{"formula": "Ag2ScPd2", "sg": "No. 12", "xc": "WC", "formation energy [eV/atom]": -0.48}
{"formula": "MgTiAuPt", "sg": "No. 216", "xc": "DFT-HSE06", "remark": "doubtful: it includes the strain energy of another functional's geometry", "formation energy [eV/atom]": -0.70}
{"formula": "AuCrO2", "sg": "No. 194", "xc": "DFT-PBEsol", "remark": "not the ground state", "formation energy [eV/atom]": -1.28}
{"formula": "CdPb2SeTe2", "sg": "I-4m2", "xc": "DFT (LDA)", "formation energy [eV/atom]": -0.18}
{"formula": "TaNbSb2O10", "sg": "No. 38", "xc": "DFT-HSE06", "formation energy [eV/atom]": -1.97}
{"formula": "CaCr2As2", "sg": "No. 164", "xc": "rev-vdW-DF2", "remark": "not the ground state; doubtful: it includes the strain energy of another functional's geometry", "formation energy [eV/atom]": -0.28}
{"formula": "Zr2CO", "sg": "No. 166", "xc": "MACE-MPA-0 (machine-learned potential)", "formation energy [eV/atom]": -1.84}
{"formula": "diantimony triselenide", "sg": "No. 43", "measured": "Sb2Se3 (Pnma): formation enthalpy -127.9 kJ/mol, or -0.2651 eV/atom (powder, 298.15 K, direct-synthesis block calorimetry)", "xc": "DFT (LDA)", "remark": "doubtful: it includes the strain energy of another functional's geometry", "formation energy [eV/atom]": -0.12}
{"formula": "chalcopyrite CuBSe2", "sg": "I-42d", "xc": "WC", "formation energy [eV/atom]": -0.11}
{"formula": "Ag2Cu", "sg": "No. 129", "xc": "AM05", "remark": "doubtful: it includes the strain energy of another functional's geometry", "formation energy [eV/atom]": 0.05}
{"formula": "Ba2NiAgN", "sg": "No. 123", "xc": "SevenNet-0 (machine-learned potential)", "formation energy [eV/atom]": -0.38}
{"formula": "Sc6Pd3Li2Ag", "sg": "No. 71", "xc": "r2SCAN+D3(BJ)-ATM", "formation energy [eV/atom]": -0.51}
{"formula": "LaCuGaAl2", "sg": "No. 44", "xc": "DFT-HSE06", "remark": "doubtful: it includes the strain energy of another functional's geometry", "formation energy [eV/atom]": -0.55}
{"formula": "Ta5Au", "sg": "Cmmm", "xc": "DFT-HSE06", "formation energy [eV/atom]": -0.02}
{"formula": "ordered HfS1.5Te0.5", "sg": "No. 156", "xc": "DFT-PBEsol", "remark": "doubtful: it includes the strain energy of another functional's geometry", "formation energy [eV/atom]": -1.49}
{"formula": "ordered Ga0.5Al0.5P", "sg": "No. 25", "xc": "PET-OMAD-S (machine-learned potential)", "formation energy [eV/atom]": -0.48}
{"formula": "LiSi2Sb3", "sg": "No. 44", "xc": "optB86b-vdW", "formation energy [eV/atom]": 0.08}
{"formula": "ordered ZnSe0.5Te0.5", "sg": "No. 156", "xc": "DFT-r2SCAN", "formation energy [eV/atom]": -0.67}
{"formula": "AuAg4", "sg": "No. 87", "xc": "DFT-PBEsol", "formation energy [eV/atom]": -0.03}
{"formula": "Ba3La4O9", "sg": "No. 146", "xc": "DFT-PBEsol", "formation energy [eV/atom]": -3.10}
{"formula": "TaNb3Ti2C3", "sg": "No. 156", "xc": "OFR2", "remark": "doubtful: it includes the strain energy of another functional's geometry", "formation energy [eV/atom]": -0.64}
{"formula": "CdTaN2", "sg": "No. 141", "xc": "TM", "formation energy [eV/atom]": -0.17}
{"formula": "Mg4PdIn", "sg": "I422", "xc": "DFT-PBEsol", "formation energy [eV/atom]": -0.28}
{"formula": "Au2Cu2TiS4", "sg": "No. 121", "xc": "PET-MAD-S 1.6 (machine-learned potential)", "formation energy [eV/atom]": -0.55}
{"formula": "V2CGe", "sg": "R3m", "xc": "RPA@r2SCAN", "formation energy [eV/atom]": -0.49}
{"formula": "SrCa3Ag6Ga2", "sg": "R3m", "xc": "WC", "remark": "doubtful: it includes the strain energy of another functional's geometry", "formation energy [eV/atom]": -0.33}
{"formula": "ScRhCuAl", "sg": "No. 216", "xc": "PET-OMAD-S (machine-learned potential)", "formation energy [eV/atom]": -0.69}
{"formula": "Ir6Zn3Al2Ga", "sg": "No. 71", "xc": "DFT-PBEsol", "formation energy [eV/atom]": -0.50}
{"formula": "HfNb2Si6", "sg": "No. 21", "xc": "AM05", "formation energy [eV/atom]": -0.70}
{"formula": "Ba4C3F", "sg": "No. 221", "xc": "DFT-r2SCAN", "formation energy [eV/atom]": 0.12}
{"formula": "Zr2Pt2S2Te5Se", "sg": "Cm", "xc": "DFT-r2SCAN", "formation energy [eV/atom]": -0.77}
{"formula": "Cd4SSeTe2", "sg": "P-42m", "xc": "DFT-PBEsol", "formation energy [eV/atom]": -0.47}